Computed values

monoclinic Sc2InAlN4 in P2/m by DFT (PBEsol) -> volume per atom 10.8 Å^3/atom
cubic TiPt in Pm-3m, constrained to the TiFe lattice by revPBE (remark: doubtful) -> avg. Fermi velocity vF 4.567 10⁵ m/s
ZrBr3 in P63/mcm, +2.4% biaxial strain in the (11-20) plane by r²SCAN+D3(BJ) (remark: doubtful) -> average DOS within approximately ±0.2 eV of the Fermi level 0.314 states/eV per atom
InVO2Se2 in P-6m2 by PBE+D3(BJ) -> mass density 6.184 g/cm^3, nearest-neighbor distance averaged over all atoms 2.415 Å, a-axis length 2.841 Å, c 13.67 Å, mean bond length between the O site and its 3 nearest neighbours 1.989 Å
tetragonal CdSnZnO3 in P4mm by LDA+U -> average DOS within approximately ±0.4 eV of the Fermi level 0.135 states/eV per atom
monoclinic CdBiO2Cl in P2_1/m, uniaxially strained by -1% along [001] by MACE-MPA-0+D3(BJ) (machine-learned potential) -> strain energy Es 0.456 meV per atom, axial stress under uniaxial loading (tensile positive) -0.767 GPa
tetragonal elemental iron in I4/mmm by r²SCAN+rVV10 -> volume per atom 11.2 Å^3/atom; vs expt.: Fe (Im-3m): volume 11.70 Å³/atom (8 K, diffraction)
rhombohedral FeCr3O7 in R-3 by r2SCAN meta-GGA -> computed k-mesh bandgap (can be wider than the actual bandgap, values under 0.1 eV given as 0) 0.00 eV
zinc-blende gallium(III) arsenide in F-43m, uniaxially strained by +4.5% along [110] by DFT (PBE) -> wavenumber of the lowest-lying optical phonon at the Brillouin zone centre (negative if imaginary) 233.6 1/cm
monoclinic Ga2Al2SnO8 in C2/m by MACE-MPA-0 (machine-learned potential) -> shear modulus (VRH average) 71.77 GPa, polycrystalline Young's modulus (Hill) 186.2 GPa, VRH Poisson's ratio 0.297, polycrystalline longitudinal sound velocity 7.150 km s⁻¹, transverse sound velocity vt of the polycrystalline aggregate 3.842 km s⁻¹, Debye temperature derived from elastic moduli 564.8 K
alpha-germanium by GFN1-xTB (tight binding) -> volume per atom 24.4 Å^3/atom; vs expt.: volume 22.64 Å³/atom (298 K, diffraction)
monoclinic W7Mo in C2/m, (001) biaxial strain, ε = -1.2% by EAM (force field) -> strain energy Es 8.062 meV per atom, mean biaxial stress (tension positive) -6.862 GPa